crystal & symmetry & case & expt. & functional & remark & result \\
\hline
RbKMg$_{2}$F$_{6}$ & P4/mmm, #123 & - & - & PBEsol & - & length of lattice vector a 4.020 Å; length of lattice vector c 8.040 Å; density 3.670 g/cm^3; average distance from each atom to its closest neighbor 2.169 Å \\
HfTe2 & P-3m1 & - & a = 3.95, c = 6.66 Å (hexagonal) & PBE+D3(BJ) & - & density 8.378 g/cm^3; average distance from each atom to its closest neighbor 2.872 Å; length of lattice vector a 3.887 Å; length of lattice vector c 6.568 Å; average nearest-neighbor distance at the 3-coordinate Te site 2.872 Å \\
MnN$_{2}$O$_{6}$ & Pa$\bar{3}$, #205 & uniaxial strain ε = -2% along [111] & - & PET-OMat-S (machine-learned potential) & - & energy relative to the unstrained structure 0.726 meV/atom; uniaxial normal stress (compression negative) -0.871 GPa \\
AuCuSn & I4/mmm, #139 & - & - & PBEsol+D3(BJ) & - & atomic volume 17 Å^3/atom \\
In$_{3}$P$_{2}$Sb & I$\bar{4}$m2, #119 & - & - & PBE & - & C$_{44}$ 32.12 GPa; Poisson's ratio (Hill) 0.285; empirically predicted hardness H$_{V}$ 3.798 GPa; longitudinal wave speed c$_{L}$ in a polycrystal 4.110 km/s; polycrystalline shear wave velocity 2.253 km/s; θ$_{D}$ from elastic constants 242.0 K \\
CsKTeCl$_{6}$ & F$\bar{4}$3m, #216 & +3% equibiaxial strain in (111) & - & HSE06 & - & calculated direct gap E$_{g}$,dir 3.653 eV \\
CaAl$_{2}$S$_{4}$ & Fd$\bar{3}$m, #227 & - & CaAl2S4 (Fddd): optical gap 4.83 eV (at 13 K, by optical absorption, on a single crystal) & HSE06@PBE & - & calculated direct gap E$_{g}$,dir 3.624 eV \\
ordered Cd$_{0.75}$Hg$_{0.25}$Se & R3m, #160 & - & - & PBEsol & - & length of lattice vector a 4.319 Å; length of lattice vector c 42.24 Å; density 6.232 g/cm^3; average distance from each atom to its closest neighbor 2.641 Å \\
NaMnAs & P4/nmm & +2.4% biaxial strain in the (110) plane & - & HSE06 & - & calculated bandgap energy 1.5 eV \\
Ru$_{3}$NiGeSi$_{3}$ & Pm, #6 & - & - & SevenNet-l3i5 (machine-learned potential) & - & B$_{0}$ 191 GPa \\
WO$_{3}$ & Pm$\bar{3}$m, #221 & -1% equibiaxial strain in (001) & - & PBEsol & - & energy relative to the unstrained structure 6.311 meV/atom; mean in-plane normal stress in the tension-positive convention -7.248 GPa \\
IrSi & Pm-3m & at 1.5 GPa & - & PBEsol & without LO-TO splitting & highest Γ-point phonon frequency 198 cm⁻¹ \\
Pd2BC2 & I4/mmm & - & - & PBE & - & near-Fermi-level density of states (DOS, window half-width ≈ 0.2 eV) 0.351 states/eV per atom \\
WSSe & - & two-dimensional (2D) nanosheet, +3% in-plane biaxial strain & - & GFN1-xTB (tight binding) & - & energy relative to the unstrained structure 21.16 meV/atom; mean in-plane 2D stress (positive = tensile) 3.501 N/m \\
Li$_{2}$NiMn$_{3}$O$_{8}$ & R$\bar{3}$m, #166 & -1% equibiaxial strain in (0001) & LiNi0.5Mn1.5O4 (P4332): ordered moment 2.8 μB (for Mn, at 5 K, by neutron diffraction, on a powder) & PBE & not the ground state & maximum spin magnetic moment on a single atom 2.432 μ_B; energy relative to the unstrained structure 1.843 meV/atom; mean in-plane normal stress in the tension-positive convention -2.947 GPa \\
ordered Ge$_{1.5}$Si$_{1.5}$N$_{4}$ & R3, #146 & - & - & PBE & - & length of lattice vector a 9.440 Å; length of lattice vector c 5.796 Å; density 4.613 g/cm^3; average distance from each atom to its closest neighbor 1.774 Å \\
Cs$_{2}$LiInI$_{6}$ & P4/mmm, #123 & - & - & PBE & - & density 4.265 g/cm^3; average distance from each atom to its closest neighbor 3.164 Å; length of lattice vector a 6.031 Å; length of lattice vector c 12.30 Å; average nearest-neighbor distance at the 6-coordinate In site 2.959 Å \\
hexagonal GeSb4Te7 & P-3m1 & -0.5% uniaxial strain along [0001] & - & LDA & - & atomic volume 30 Å^3/atom \\
LaLuAl$_{2}$O$_{6}$ & P4/mmm, #123 & - & - & PBEsol & - & calculated direct gap E$_{g}$,dir 3.611 eV \\
Pb$_{2}$Sn$_{2}$S$_{3}$Te & Pmmm, #47 & - & - & PBE & - & E$_{form}$ -0.4 eV per atom \\
Ti$_{2}$Mo$_{2}$C$_{3}$ & R3m, #160 & -1% equibiaxial strain in (0001) & - & PBEsol & - & atomic volume 11 Å^3/atom \\
CoNiSi$_{2}$ & Pmn2$_{1}$, #31 & -1.5% equibiaxial strain in (100) & - & PET-OMAD-S (machine-learned potential) & - & atomic volume 12 Å^3/atom \\
TaNbO$_{5}$ & Pmm2, #25 & uniaxial strain ε = -1% along [001] & - & PBE & - & directionally averaged hole effective mass (harmonic mean) 1.849 m_e; energy relative to the unstrained structure 1.232 meV/atom; uniaxial normal stress (compression negative) -2.659 GPa \\
Hf3TiN4 & C2/m & +0.75% biaxial strain in the (010) plane & - & PBE & - & near-Fermi-level density of states (DOS, window half-width ≈ 0.2 eV) 0.381 states/eV per atom; energy relative to the unstrained structure 1.960 meV/atom; mean in-plane normal stress in the tension-positive convention 3.682 GPa \\